cubic Ni4N by PBE → volume 10 Å³/atom
NiCu2Al in Cmmm by PBE → volume 12 Å³/atom
AuTaO4 in P2/c by PBE → volume 13 Å³/atom
MnFeNi6 in P4/mmm, +2.4% strain applied along the [001] axis by MACE-MPA-0 (machine-learned potential) → volume 11 Å³/atom
Li6SiWTe8 in P-42m, +0.8% biaxial strain in the (001) plane by PET-MAD-S 1.6 (machine-learned potential) → volume 36 Å³/atom
brookite (TiO2), -1% strain applied along the [010] axis by GFN1-xTB (tight binding) → volume 10 Å³/atom [experiment: unstrained TiO2 (Pbca): volume 10.72 Å³/atom (diffraction)]
SmRuSi in P4/nmm by MACE-MPA-0 (machine-learned potential) → volume 20 Å³/atom [experiment: volume 19.50 Å³/atom (diffraction)]
GeNiSi in F-43m by PET-OMat-S (machine-learned potential) → volume 15 Å³/atom
Ni3S2 in R32 by LDA → volume 12 Å³/atom [experiment: volume 13.50 Å³/atom (diffraction)]
BaTiS3 in P3m1 by optB88-vdW → volume 24 Å³/atom [experiment: BaTiS3 (P63/mmc): volume 22.92 Å³/atom (diffraction)]
PbRuO3 in I4/mcm by MACE-MPA-0 (machine-learned potential) → volume 13 Å³/atom
RhCo in P-3m1, +1% uniaxial strain along [11-20] by PBE → volume 13 Å³/atom
CoNiSb6 in C2/m by PBE → volume 24 Å³/atom
TiSnS4 in P3m1, under biaxial strain of +2% in the (0001) plane by PBE+D3(BJ) → volume 21 Å³/atom
zircon-type ZrSiO4 by PBE → volume 11 Å³/atom [experiment: volume 10.94 Å³/atom (diffraction)]
SnSi4C5 in R3m by PET-OMAD-S (machine-learned potential) → volume 11 Å³/atom